Calculated properties

| Crystal | Symmetry | System | Theory | Remark | Result | expt. |
|---|---|---|---|---|---|---|
| N2 Nb1 Zr1 | C2/m | - | LDA | - | atomic volume 11.0 A^3/atom | - |
| Hf1 P4 Ta6 | P-6m2 | - | r²SCAN | - | atomic volume 16.1 A^3/atom | - |
| Ag1 Cd1 Mg1 Sc3 | I4/mmm | -1% biaxial strain in the (110) plane | PBEsol | - | DOS within ~0.4 eV of EF 1.017 states/eV per atom; E(ε) − E(0) 1.316 meV atom⁻¹; mean in-plane stress (negative in compression) -0.892 GPa | - |
| Al1 As4 Ga5 P2 | Pmm2 | +1.8% shear strain between [010] and [001] | optB88-vdW | - | effective mass of electrons 0.06 m₀ | - |
| zircon-type ytterbium arsenate | - | +1.5% uniaxial strain along [001] | MS2 | - | effective mass of electrons 0.41 m₀ | - |
| Al1 O4 W1 | C2/m | +2.4% biaxial strain in the (001) plane, other dimensions held | MACE-MPA-0+D3(BJ) (machine-learned potential) | doubtful | E(ε) − E(0) 15.42 meV atom⁻¹; mean in-plane stress (negative in compression) 9.526 GPa | - |
| Hf2 N2 O1 | C2/m | +1% biaxial strain in the (001) plane | r²SCAN | - | distance from hafnium to the furthest atom in its first coordination sphere 2.428 Å; strain perpendicular to the (001) plane -0.672 % | - |
| brookite (titanium dioxide) | - | - | PET-MAD-S 1.6+D3(BJ) (machine-learned potential) | - | atomic volume 10.6 A^3/atom | volume = 10.72 Å³/atom (diffraction) |
| Co1 H6 Na1 Rb2 | P-3m1 | - | SevenNet-0 (machine-learned potential) | without LO-TO splitting | ω_max(Γ) 1731 1/cm | - |
| Ag2CuS2 | P21/c | - | WC | - | DOS within ~0.2 eV of EF 0.375 states/eV per atom | - |
| Al1 Rh7 | Fm-3m | -1.5% biaxial strain in the (001) plane | GFN1-xTB (tight binding) | - | E(ε) − E(0) 5.730 meV atom⁻¹; mean in-plane stress (negative in compression) -4.814 GPa | - |
| C4HN5 | P21/c | +1.5% uniaxial strain along [100] | DD-RSH-CAM | - | calculated bandgap energy 7.08 eV | - |
| IrCu4Ag | P3m1 | - | HSE06 | - | calculated bandgap energy 0.00 eV | - |
| cubic perovskite potassium tantalate | - | -0.5% biaxial strain in the (110) plane | PBEsol | - | E(ε) − E(0) 0.922 meV atom⁻¹; mean in-plane stress (negative in compression) -2.079 GPa | - |
| tetragonal strontium titanate | - | -1% biaxial strain in the (001) plane | rigid-ion Morse (force field) | doubtful | atomic volume 12.0 A^3/atom | unstrained SrTiO3 (I4/mcm): volume = 11.84 Å³/atom (diffraction) |
| MnFe2MgN | P4/mmm | +2% biaxial strain in the (001) plane | sX-LDA | - | net spin moment 2.10 μ_B/atom | - |
| Ag1 Au1 Bi8 | C222 | - | r²SCAN | doubtful | optical reflectivity at a wavelength of 589 nm 67.26 %; extinction coefficient κ (λ = 589 nm) 4.357 | - |
| Al9 Cu4 Ni1 Ru2 | P4mm | - | r²SCAN | - | E_f -0.38 eV/atom | - |
| F2 O6 P2 V1 | P-3 | - | mBEEF | - | net spin moment 0.09 μ_B/atom | - |
| ordered CaAl1.5Ga2.5 | P2 | - | r²SCAN | - | density 4.173 g/cm³; mean nearest-neighbor separation 2.684 Å; cell length a 6.123 Å; b 6.119 Å; lattice parameter c 6.134 Å; interaxial angle β in the conventional cell 118.1 deg | - |
| cubic double perovskite barium gadolinium niobate | - | - | r2SCAN+SOC | - | net spin moment 0.70 μ_B/atom | - |
| C1 Ga2 Mn6 | Fm-3m | - | BLYP | doubtful: it includes the strain energy of another functional's geometry | E_f -0.03 eV/atom | - |
| Na1 Se2 Tb1 | R-3m | - | HSE06 | - | largest on-site spin moment 5.893 μ_B | - |
| Cd1 Cl4 Ge1 | C2/m | on the lattice of CdGeBr4 | evGW0@PBEsol | - | calculated minimum direct energy gap 5.241 eV | - |